DFT results

PBE0 run on GeSi3 (Fmm2) finished: calculated band gap = 1.3 eV
DFT (PBE) run on B2 CoFe finished: density of states within about 0.2 eV of the Fermi energy = 0.719 states/eV per atom, mean carrier speed at the Fermi energy = 3.431 10⁵ m/s, spin polarisation in the vicinity of the Fermi level = -61.63 %, maximum atom-resolved spin moment = 2.769 Bohr magnetons; vs measured: ordered moment = 3 μB (CuZn type, for Fe, ordered state)
HSE06@PBE run on Al2B2N3P (Pmm2), at a pressure of 1 GPa finished: calculated band gap = 2.2 eV
MACE-MPA-0 (machine-learned potential) run on ordered In0.25Ga0.25Al0.5Sb (P3m1), P3m1-ordered, unlike-pair fraction 10% finished: relative energy taking the P3m1 atomic ordering with 20% unlike-species pairs as zero = 0.454 meV/atom
PET-OMat-S (machine-learned potential) run on AlCNbTi (P-3m1), -1.5% uniaxial deformation along [0001] finished: E_strain = 2.569 meV/atom, longitudinal stress in uniaxial tension (+) or compression (−) = -3.655 GPa
RPBE run on luzonite Al0.25Ga0.75As finished: volume = 24 Å^3/atom
r2SCAN meta-GGA run on ordered GaAs0.25Sb0.75 (Cm), at a pressure of 2 GPa finished: maximum first-shell bond length around arsenic = 2.507 angstrom, change in cell volume = -3.190 %
DFT (PBE) run on Mo2Al (Fm-3m) finished: volume = 18 Å^3/atom
DFT (PBEsol) run on MoSi2-type AlAu2 (remark: without LO-TO splitting) finished: maximum zone-center phonon frequency (no LO-TO splitting) = 202 cm^-1
r2SCAN meta-GGA run on CoNiPt2Si4 (Pm), biaxially strained by +4.5% in the (001) plane finished: density of states within about 0.2 eV of the Fermi energy = 0.309 states/eV per atom
MS2 run on O5TaV (P2/m), same cell size and shape as TaNbO5 finished: calculated band gap = 1.0 eV
GW (G₀W₀@PBE) run on 3C-silicon carbide finished: calculated band gap = 2.2 eV; vs measured: band gap = 2.23 eV (3C)
DFT (PBEsol) run on Al3C3Sc (P63/mmc), biaxially strained by +1.5% in the (0001) plane (remark: without LO-TO splitting) finished: maximum zone-center phonon frequency (no LO-TO splitting) = 792 cm^-1
DFT (PBEsol) run on hcp yttrium, at a pressure of 1.5 GPa finished: volume = 30 Å^3/atom; vs measured: Y (P63/mmc) at ambient pressure: volume = 33.18 Å³/atom (diffraction)
PBEsol+D3 run on N3O12RbSn2 (R-3) finished: direction-averaged hole mass m_h (harmonic mean) = 2.741 mₑ
r2SCAN meta-GGA run on SbTiNbO6 (P-1) (remark: doubtful) finished: electron effective mass m* = 2.02 mₑ
DFT (PBEsol) run on AlSSeTl (R3m) finished: lowest zone-centre optic mode frequency (negative when imaginary) = 44.93 cm^-1
DFT (PBEsol) run on KLaO6Sn2 (Fm-3m) finished: relative energy vs. the P4/mmm polymorph = 97.24 meV/atom
HSE06@PBE run on MgO2Sn, two-dimensional structure finished: calculated band gap = 3.4 eV
DFT (PBEsol) run on GaN7Sc4Y2 (I4mm) finished: formation energy = -1.7 eV per atom
DFT (PBEsol) run on As2Ga3P (P3m1) finished: density = 4.955 g/cm^3, average nearest-neighbor distance ⟨d_NN⟩ = 2.400 angstrom, a-axis length = 3.950 angstrom, cell length c = 9.673 angstrom, mean bond length between the Ga site and its 4 nearest neighbours = 2.419 angstrom
r2SCAN meta-GGA run on ZrTi5 (P-6m2), at 5 GPa finished: volume = 18 Å^3/atom
DFT-LDA run on O6PbSn2Sr (Fm-3m) (remark: doubtful: it includes the strain energy of another functional's geometry) finished: relative energy vs. the I-42m polymorph = 47.35 meV/atom
r2SCAN meta-GGA run on SnO, sheet finished: electron affinity χ = 2.4 eV